First-principles data

HSE06@PBE gives ordered Mg₀.₃₇₅Zn₀.₆₂₅O (No. 6) a computed smallest valence-to-conduction band gap at the same k-point of 3.455 eV.
DFT (PBE) predicts that CsRbHfF6 (P3m1) (+1% uniaxial strain along [11-20]) has an average volume per atom of 20.0 Å^3/atom.
HSE06@PBE predicts that ordered GaTe₀.₅Se₀.₅ (No. 156) (under biaxial strain of -1.6% in the (0001) plane) has a computed smallest valence-to-conduction band gap at the same k-point of 1.333 eV. When GaTe0.5Se0.5 (alloy, monoclinic, C2/m) is measured, the band gap is 1.8 eV (nanostructure, photoluminescence).
GFN1-xTB (tight binding) predicts that ordered In₀.₅Al₀.₅P (No. 156) (under biaxial strain of -1% in the (112̄0) plane) has an average volume per atom of 23.5 Å^3/atom.